DFT results

HSE06 gives delafossite CuCoO2 (R-3m) a calculated electronic band gap of 2.45 eV.
HSE06 predicts that CaSrLi₂H₆ (Fm3̄m, #225) has a calculated electronic band gap of 2.49 eV.
HSEsol gives HfBaTe₃ (Pnma, #62) a calculated electronic band gap of 0.78 eV.
r2SCANh gives BiLa₂H₃ (P3̄m1, #164) a calculated electronic band gap of 1.35 eV.
HSE06 gives CdTl₂GeTe₄ (I4̄2m, #121) a calculated electronic band gap of 0.93 eV.
DD-r2SCANH with spin-orbit coupling gives sodium lanthanum disulfide (P6₃mc, #186) a calculated electronic band gap of 4.17 eV.
r2SCANh gives Li₇Ge₂O₆F₃ (R3̄, #148) a calculated electronic band gap of 6.95 eV.
r2SCAN predicts that RuMgGe (P4/nmm, #129) has a calculated electronic band gap of 0.00 eV.
HSE06 predicts that ThRaF₆ (R3̄, #148) has a calculated electronic band gap of 9.03 eV.
GW (G₀W₀@r2SCAN) gives β-trimagnesium diarsenide (P3̄m1, #164) (start: r²SCAN) a calculated electronic band gap of 1.97 eV. Measurements on Mg3As2 (cubic, Ia-3) find a band gap of 2.6 eV.
r2SCAN gives Co₂FeNb (Fm3̄m, #225) a calculated electronic band gap of 0.00 eV.
HSE06 gives tetragonal potassium azide a calculated electronic band gap of 5.57 eV.
HSE06 gives disodium tetrafluoroberyllate (Fd3̄m, #227) a calculated electronic band gap of 9.46 eV.
r2SCAN+rVV10 gives NaNi2S2 (I4/mmm) a calculated electronic band gap of 0.00 eV.
DD-r2SCANH with spin-orbit coupling predicts that Mg2PtO4 (Cmmm) has a calculated electronic band gap of 4.66 eV.
r2SCAN gives PdTl₂Se₂ (Immm, #71) a calculated electronic band gap of 0.00 eV.
DD-r2SCANH predicts that KScSi₂O₇H₂ (P2₁, #4) has a calculated electronic band gap of 8.99 eV.
HSE06 gives AlBeBO₄ (Pc, #7) a calculated electronic band gap of 7.90 eV.
r2SCAN+U predicts that KLi2MnF6 (P-3) has a calculated electronic band gap of 0.64 eV.
PBE gives strontium sulphate (I4₁/amd, #141) a calculated electronic band gap of 5.49 eV.
HSE06 predicts that dipotassium tetrabromopalladate (P4/mmm, #123) has a calculated electronic band gap of 2.46 eV. In the lab, it shows an optical gap of 1.82 eV (single crystal, 8 K, optical absorption).
r2SCAN predicts that LiNiGe (Pnma) has a calculated electronic band gap of 0.00 eV.
r2SCANh gives delafossite LuAgO2 (R-3m) a calculated electronic band gap of 3.30 eV.
r2SCAN+rVV10 gives PdCs₂Br₃Cl (Cmc2₁, #36) a calculated electronic band gap of 1.08 eV.